DFT results

BiZnCsF6 [#149] by r²SCAN+SOC => cell volume per atom 20.9 Å3/atom
Sc3NbO [Pm-3m] by LDA => cell volume per atom 16.2 Å3/atom
yttrium oxytelluride [#139], (110) plane strained biaxially by +1.6% by r²SCAN => cell volume per atom 19.7 Å3/atom
Pt2TiMgSr [#119] by HSE12s => cell volume per atom 21.1 Å3/atom
AgPt2Ta [#123] by PET-OMat-S (machine-learned potential) => cell volume per atom 16.7 Å3/atom
Tl2H2I3Br [#42], (001) plane strained biaxially by +1% by r²SCAN => cell volume per atom 33.2 Å3/atom
HgB2C8N8 [#164], (0001) plane strained biaxially by -3% by r²SCAN+D3(BJ) => cell volume per atom 15.8 Å3/atom
Ru2PtAl3 [Cmmm], at 1.5 GPa by HSE03 => cell volume per atom 13.3 Å3/atom
Ca2CuAuGa [Cm] by GGA-PBEsol => cell volume per atom 21.2 Å3/atom
L21 SnCo2Sc, (001) plane strained biaxially by +1.5% by r²SCAN => cell volume per atom 15.0 Å3/atom; vs measured: unstrained SnCo2Sc (Fm-3m): volume 14.81 Å³/atom (diffraction)
ZrNa2Rb2S3Se [#1] by LDA => cell volume per atom 32.0 Å3/atom
Mg3PbTeSSe2 [#8] by r²SCAN => cell volume per atom 29.1 Å3/atom
Ca2SnO4 [Pbam] by r²SCAN => cell volume per atom 13.0 Å3/atom; vs measured: volume 13.02 Å³/atom (diffraction)
In2Ni [#225] by LDA => cell volume per atom 18.3 Å3/atom
Cu3CoNiTa [#160] by r²SCAN+rVV10 => cell volume per atom 11.9 Å3/atom
Cd4SSe2Te [#115], at 2 GPa by r²SCAN => cell volume per atom 28.4 Å3/atom